PdCrO2 (C2/m), +1.5% uniaxial strain along [010] | LDA | electronic density of states near the Fermi level (within about 0.4 eV) 0.333 states/eV per atom | highest spin moment of any atom 1.996 μ_B | total energy per atom referenced to zero strain 1.818 meV/atom | axial stress under uniaxial loading (tensile positive) 3.655 GPa; vs experimental value: unstrained PdCrO2 (delafossite, R-3m): ordered moment 2.2 μB (single crystal, for Cr, 2 K, single-crystal neutron diffraction)
VO (I4/mmm, No. 139) | RPBE | electronic density of states near the Fermi level (within about 0.4 eV) 0.486 states/eV per atom | highest spin moment of any atom 2.059 μ_B
ordered W0.25Mo0.75N (P6_3mc, No. 186) | LDA (VWN) | electronic density of states near the Fermi level (within about 0.4 eV) 0.405 states/eV per atom
In3Co6LiSb3 (P-6m2, No. 187) | PBEsol | electronic density of states near the Fermi level (within about 0.4 eV) 0.840 states/eV per atom
TaSi2CGe2 (P3m1, No. 156), -3% biaxial strain in the (0001) plane | rSCAN | electronic density of states near the Fermi level (within about 0.4 eV) 0.344 states/eV per atom
Zr3NbO8 (P-4m2, No. 115) | PBEsol (remark: doubtful) | electronic density of states near the Fermi level (within about 0.4 eV) 0.254 states/eV per atom
Ga2Rh5As (Pbam, No. 55), +0.5% biaxial strain in the (100) plane | PBE | electronic density of states near the Fermi level (within about 0.4 eV) 0.540 states/eV per atom
HfVO4 (Pc) | PBE | electronic density of states near the Fermi level (within about 0.4 eV) 0.294 states/eV per atom | spin polarization ratio near the Fermi energy 99.25 % | highest spin moment of any atom 1.137 μ_B
ZrHf5N6 (P2/m, No. 10), +1% biaxial strain in the (001) plane | PBEsol | electronic density of states near the Fermi level (within about 0.4 eV) 0.285 states/eV per atom | total energy per atom referenced to zero strain 3.424 meV/atom | average in-plane stress (tensile positive) 4.888 GPa
Bi3Sb3Se4S2 (P3m1, No. 156) | r²SCAN+D3(BJ) | electronic density of states near the Fermi level (within about 0.4 eV) 0.133 states/eV per atom
Ga4Mn (Im-3m, No. 229) | PBEsol (remark: doubtful) | electronic density of states near the Fermi level (within about 0.4 eV) 0.356 states/eV per atom
HfRu2IrO8 (Pmmm), +4.5% biaxial strain in the (100) plane | LDA | electronic density of states near the Fermi level (within about 0.4 eV) 0.666 states/eV per atom
Ni3PtGe2Si2 (Pm, No. 6), +1% uniaxial strain along [010], other dimensions held | LDA | electronic density of states near the Fermi level (within about 0.4 eV) 0.304 states/eV per atom
Rh6MgP4 (P-6m2, No. 187) | LDA | electronic density of states near the Fermi level (within about 0.4 eV) 0.450 states/eV per atom
GaB5N5P (P3m1, No. 156) | r²SCAN+rVV10 | electronic density of states near the Fermi level (within about 0.4 eV) 0.130 states/eV per atom
Zr3Hf3SiC2N3 (Cm, No. 8), -0.8% biaxial strain in the (001) plane | MS2 | electronic density of states near the Fermi level (within about 0.4 eV) 0.266 states/eV per atom
Ni4YB (P6/mmm, No. 191) | r2SCAN | electronic density of states near the Fermi level (within about 0.4 eV) 0.558 states/eV per atom
Sn6Cu5Au (P-3m1, No. 164), at 8 GPa | r²SCAN+rVV10 | electronic density of states near the Fermi level (within about 0.4 eV) 0.280 states/eV per atom
Nb3HfO8 (Immm, No. 71), -1.6% biaxial strain in the (001) plane | PBE | electronic density of states near the Fermi level (within about 0.4 eV) 0.446 states/eV per atom
Y2CoGa8 (P4/mmm) | PBE | electronic density of states near the Fermi level (within about 0.4 eV) 0.363 states/eV per atom
VZrSe4 (Pc, No. 7), +1.6% biaxial strain in the (001) plane | LDA | electronic density of states near the Fermi level (within about 0.4 eV) 0.407 states/eV per atom | spin polarization ratio near the Fermi energy 71.45 % | highest spin moment of any atom 1.475 μ_B | total energy per atom referenced to zero strain 3.785 meV/atom | average in-plane stress (tensile positive) 1.735 GPa
CrPtO2 (C2/m, No. 12), +2.4% uniaxial strain along [001] | LDA | electronic density of states near the Fermi level (within about 0.4 eV) 0.251 states/eV per atom | highest spin moment of any atom 2.353 μ_B
Cu6SbAsS8 (Pm, No. 6), -2.4% biaxial strain in the (100) plane | PBE | electronic density of states near the Fermi level (within about 0.4 eV) 0.285 states/eV per atom | total energy per atom referenced to zero strain 10.38 meV/atom | average in-plane stress (tensile positive) -3.503 GPa
monoclinic Nb6C5 (C2/m, No. 12), +2.4% biaxial strain in the (001) plane | optB88-vdW | electronic density of states near the Fermi level (within about 0.4 eV) 0.357 states/eV per atom